{"compound": "HfCuSn intermetallic", "space_group": "P6_3/mmc", "method": "RPA@r2SCAN", "ΔE_f [eV per atom]": -0.3}
{"compound": "barium bismuth scandium selenide BaBi2Sc2Se7", "space_group": "R32", "method": "PBEsol", "ΔE_f [eV per atom]": -0.9}
{"compound": "Nb4Ni intermetallic", "space_group": "Fmmm", "method": "RPA@r2SCAN", "ΔE_f [eV per atom]": 0.0}
{"compound": "MnCo4MgAl2 intermetallic", "space_group": "Pmmm", "method": "r2SCAN", "remark": "doubtful", "ΔE_f [eV per atom]": -0.2}
{"compound": "beryllium mercury zinc sulfide BeHgZn2S4", "space_group": "R3m", "method": "PBEsol", "ΔE_f [eV per atom]": -0.7}
{"compound": "ordered Hg0.4Zn0.6S", "space_group": "R3m", "method": "LDA", "remark": "doubtful: it includes the strain energy of another functional's geometry", "ΔE_f [eV per atom]": -0.7}
{"compound": "titanium sulfide TiS2", "space_group": "P4_2/mnm", "method": "r2SCAN", "ΔE_f [eV per atom]": -1.4, "experiment": "TiS2 (P-3m1): formation enthalpy -407 kJ/mol (powder, thermochemical tables of Kubaschewski et al.)"}
{"compound": "Rb2Cd2PBi", "space_group": "P4mm", "method": "PET-MAD-S 1.6 (machine-learned potential)", "ΔE_f [eV per atom]": -0.4}
{"compound": "MgZn3S3Te", "space_group": "P3m1", "method": "PBEsol", "ΔE_f [eV per atom]": -0.8}
{"compound": "PbZnOTe", "space_group": "P6_3mc", "method": "HSE06", "remark": "doubtful: it includes the strain energy of another functional's geometry", "ΔE_f [eV per atom]": -0.8}
{"compound": "Sn2BiSbTe5", "space_group": "Cmc2_1", "method": "PBEsol", "ΔE_f [eV per atom]": -0.1}
{"compound": "CaYLi2In2 intermetallic", "space_group": "P-3m1", "method": "PET-OMat-S (machine-learned potential)", "ΔE_f [eV per atom]": -0.4}